Formula, Symmetry, Case, Method, Remark, Theoretical band gap E_g [eV], observed
SnHfO3, R3m, -, HSE06, -, 3.74, -
AlTeAt, P-1, -, HISS, -, 2.22, -
MgZn2SSe2, Immm, -, DD-RSH-CAM+SOC, -, 1.15, -
YScSeS, Cm, -, HSE06, -, 0.00, -
C40 CrSi2, P6222, -, HSE06, -, 1.40, "band gap 0.36 eV (single crystal, indirect, optical)"
Zr2CSi, P6_3/mmc, -, r2SCAN, -, 0.00, -
InGa2AlP4, P-4m2, +0.5% biaxial strain in the (001) plane, revM06, -, 3.35, -
InGa4As5, I-4m2, using the InGa4P5 cell parameters, evGW@r²SCAN, -, 1.77, "Ga0.8In0.2As (alloy, F-43m): band gap 1.13 eV (film, 300 K, direct; epitaxial single crystal on (100) GaAs, n = 1e17-1e18 cm-3, electroreflectance)"
YNbO4, I41/amd, +4.5% shear strain between [100] and [001], r2SCAN, -, 4.60, unstrained YNbO4 (C2/c): optical gap 4.1 eV (absorbance spectrum)
TiSe2, R-3m, -, r²SCAN+rVV10, -, 0.00, TiSe2 (P-3m1): band gap 0.07 eV
CsAuMgTe2, Cmme, -3% (010) biaxial strain, HSE06, -, 2.87, -
AgInTe2, I-42d, -, HSE06, -, 0.98, band gap 0.93 eV
NaZnAsO4, I-4, -, r²SCAN+D4, -, 3.68, -
GeSi3, Cc, [100] axis strained uniaxially by -3%, LDA, -, 0.00, -
ZrTaRu2, P4/mmm, -, HISS, -, 0.00, -
K2MgGeSe4, I-42m, +3.6% (110) biaxial strain, HSE06, -, 2.84, -
W2Mo2Se7S, P1, -, GFN1-xTB (tight binding), doubtful: it relaxed to a cell whose proportions differ from the given one's by over 8%, 1.23, -
Zr4AgZn3, P4/mmm, -, HSE06, -, 0.00, -
In2Al2PBi3, P3m1, on the lattice of In2Al2PSb3, PBEsol, -, 0.00, -
HgCd3Te4, I-42m, -, HSE06, -, 1.09, "Cd0.75Hg0.25Te (alloy, F-43m): optical gap 1.15 eV (film, electrodeposited as x = 0.72, annealed at 300 C with Hg loss, optical absorption)"
CsNaHgO2, I4mm, -, B3LYP, -, 3.39, -
Ca2Ga2O5, Fmmm, -, MN15, -, 5.97, -
HfTiSi2O8, I-4m2, using the HfSnSi2O8 cell parameters, r²SCAN0+SOC, -, 5.16, -
MgScGa6, P4/mmm, -, r²SCAN+D3(BJ), -, 0.00, -